With PBE, we obtain for ZnWO4 (P2/c) (+2% uniaxial strain along [010]) a first-shell Zn bond distance (max.) of 2.331 Å and an average strain perpendicular to the loading direction of -0.504 %.

With PBEsol, we obtain for TiNbCo6 (P4/mmm) (+1.5% biaxial strain in the (001) plane) a V/N of 11.4 Å³ per atom.

With SevenNet-l3i5 (machine-learned potential), we obtain for Sr2RuSnO6 (C2/m) an enthalpy of formation of -1.96 eV per atom.

With MACE-MPA-0 (machine-learned potential), we obtain for Al3AsS3 (R3m) a V/N of 20.5 Å³ per atom.

With PBEsol, we obtain for a freestanding sheet of SnBi2Te4 an EA of 4.52 eV.

Calculations on Ge8S3Se2Te3 (C2/m) (under 1.5 GPa) with PBE (remark: doubtful: the gap is so narrow that the bands may be crossed or inverted) yield a calculated smallest direct gap of 0.118 eV.

Calculations on Ta3Al3C5 (P63/mmc) with PET-OMat-S (machine-learned potential) yield a lowest zone-center optical phonon frequency (negative if imaginary) of 37.93 cm⁻¹.

With PBE, we obtain for L12 Pt3Mn (ferromagnetic (110) planes stacked antiferromagnetically) a ρ_calc of 17.55 g cm⁻³ and a mean nearest-neighbor separation of 2.777 Å.

Calculations on ordered NbAs0.5P0.5 (Pc) (under biaxial strain of +3% in the (001) plane) with PBEsol yield a first-shell As bond distance (max.) of 2.686 Å and a perpendicular strain ε_⊥ along the (001) normal of -2.662 %.

Calculations on wurtzite InSb (P63mc) (-1.5% uniaxial strain along [1-100]) with PBEsol (remark: doubtful: differences from other cells or methods may come from unequal k-meshes, smearings or other settings; without LO-TO splitting) yield a highest Γ-point phonon frequency of 177 cm⁻¹. As measured, unstrained InSb (zincblende, F-43m) has a highest zone-centre phonon of 179.6 cm⁻¹ (300 K, polarized micro-Raman).

With PBE, we obtain for Ge (P43212) a V/N of 21.6 Å³ per atom. Experiment gives it a volume of 20.45 Å³/atom (diffraction).

With revPBE, we obtain for a freestanding sheet of ordered W0.5Mo0.5S2 (uniaxial strain ε_xx = +1%, x ∥ shortest lattice vector) an E_vac − E_VBM of 5.78 eV.

Calculations on La2NiAlO6 (P4/mmm) with MACE-MPA-0 (machine-learned potential) yield a bulk elastic modulus of 183 GPa.

Calculations on Mg2SiO4 (Fd-3m) (-2% biaxial strain in the (001) plane) with PBEsol yield a strain energy of 9.282 meV/atom and a half-trace of the in-plane stress tensor (compression negative) of -7.876 GPa.

With HSE06@PBE, we obtain for W2Mo2Se5Te3 (P3m1) (-3% uniaxial strain along [11-20]) (remark: doubtful: the k-points may have missed a band edge, or a crossing of bands) a calculated energy gap of 0.76 eV.

With HSE06@PBE, we obtain for Cs2RbGe3I9 (P-3m1) (at the lattice parameters of Cs2RbSn3I9) a calculated smallest direct gap of 1.523 eV.

With r²SCAN, we obtain for TiPtS2Se2 (P2/m) (on the lattice of ZrPtS2Se2) a calculated smallest direct gap of 0.477 eV.

With LDA, we obtain for RbGaCuN2 (P-4m2) an electronic DOS in a window of about ±0.2 eV centered on the Fermi energy of 0.772 states/eV per atom.

Calculations on strontium zirconate (SrZrO3) (R3m) with CHGNet 0.3.0 (machine-learned potential) yield a V/N of 14.9 Å³ per atom. In the lab, SrZrO3 (Pnma) shows a volume of 13.79 Å³/atom (diffraction).

Calculations on a freestanding sheet of tungsten diselenide (WSe2) with PBE yield a mean nearest-neighbor separation of 2.548 Å, a vertical distance between the top and bottom atoms of 3.361 Å, a cell length a of 3.318 Å and an average Se-site bond length (3 nearest neighbors) of 2.548 Å.

Calculations on TaW3Ag (Cm) (under 2.5 GPa) with SCAN yield an electronic DOS in a window of about ±0.2 eV centered on the Fermi energy of 0.606 states/eV per atom.

Calculations on demicheleite-(Br) (bismuth sulfobromide) (Pnma) (+3.6% uniaxial strain parallel to [010]) with r²SCAN+D3(BJ) yield a first-shell S bond distance (max.) of 2.750 Å and an average strain perpendicular to the loading direction of -1.366 %.

Calculations on Sn2GeSi5 (Cm) (+2% uniaxial strain along [100]) with PBEsol yield a V/N of 23.8 Å³ per atom.

With LDA, we obtain for a freestanding sheet of ZrSSe an average electron effective mass of 0.38 m_0.